Calculations on Ag2ZnSnS4 in I-42m with GGA-PBEsol yield a V/N of 22.2 Å^3/atom.
With r2SCAN meta-GGA, we obtain for Sb3AlNAs3 in Cm (remark: doubtful: it relaxed to a cell whose proportions differ from the given one's by over 8%) an E_f of 0.09 eV/atom.
Calculations on L10 IrMn in P4/mmm (+2.25% uniaxial strain along [001], other dimensions held) with HSE06 hybrid DFT (remark: doubtful) yield an ω_max(Γ) of the simulation cell of 237.3 cm-1, an energy relative to the unstrained structure of 4.292 meV atom⁻¹ and an axial stress under uniaxial loading (tensile positive) of 4.798 GPa.
Calculations on Ni2GeO6 in C2/m (lattice fixed to that of Pd2GeO6) with r2SCAN+rVV10 yield an average distance from each atom to its closest neighbor of 1.925 Å and a ⟨d⟩ from the Ni site to its 6 NNs of 1.924 Å.
Calculations on ordered BeS0.5Se0.5 in P-4m2 with PET-OMat-S+D3(BJ) (machine-learned potential) yield a V/N of 15.3 Å^3/atom.
Calculations on HfTiN2S in I4mm (+1% (001) biaxial strain, out-of-plane dimension fixed) with PET-OMAD-S (machine-learned potential) yield a minimum optical phonon frequency ω_min at the Γ point (imaginary modes negative) of 69.53 cm-1.
Calculations on CaF2 in Fm-3m with AM05 yield a calculated direct band gap of 7.571 eV. As measured, it has a smallest direct gap of 12.1 eV (far-UV reflectance).
With optB88-vdW, we obtain for AuNi2In in I-4m2 a V/N of 14.9 Å^3/atom.